Calculated properties

## LuTi4C5 (R-3m)
DFT (r2SCAN) results
volume per atom: 10.9 Å3/atom

## tetragonal Au2NiMn2 (I4/mmm, no. 139)
DFT (r2SCAN) results
volume per atom: 15.1 Å3/atom

## orthorhombic NaBF4 (Cmcm, no. 63)
DFT-PBE results
volume per atom: 13.9 Å3/atom
observed: volume 12.11 Å³/atom (diffraction)

## ScPtGe (Pnma)
DFT (r2SCAN) results
volume per atom: 17.4 Å3/atom

## cubic Cr2MgTe4 (Fd-3m, no. 227)
r²SCAN+rVV10 results
volume per atom: 27.7 Å3/atom

## orthorhombic Al2O3 (Pbcn, no. 60)
DFT (r2SCAN) results
volume per atom: 8.3 Å3/atom
observed: Al2O3 (R-3c): volume 8.50 Å³/atom (diffraction)

## monoclinic Cu2LiF6 (C2, no. 5)
DFT (r2SCAN) results
volume per atom: 10.1 Å3/atom

## tetragonal ScAuCs2Br6 (I4/mmm, no. 139)
r²SCAN+rVV10 results
volume per atom: 33.4 Å3/atom

## hexagonal Pt3Ti2Sc3C (P63/mcm, no. 193)
DFT (r2SCAN) results
volume per atom: 16.3 Å3/atom

## TcCl2F2 (I-42m)
DFT (r2SCAN) results
volume per atom: 19.4 Å3/atom

## monoclinic MnCuF4 (C2/m, no. 12)
DFT (r2SCAN) results
volume per atom: 12.2 Å3/atom

## cubic TaCrRa2O6 (Fm-3m, no. 225)
r²SCAN+U results
volume per atom: 13.6 Å3/atom

## trigonal CsBiS2O8 (P321, no. 150)
r²SCAN+rVV10 results
volume per atom: 16.7 Å3/atom

## tetragonal Al11Mn10Si9 (P4, no. 75)
DFT (r2SCAN) results
volume per atom: 12.0 Å3/atom

## SrAu2SnSe4 (I222)
HSEsol results
volume per atom: 27.6 Å3/atom

## ZnSc2SeS3 (R-3m)
r²SCAN+D3 results
volume per atom: 21.0 Å3/atom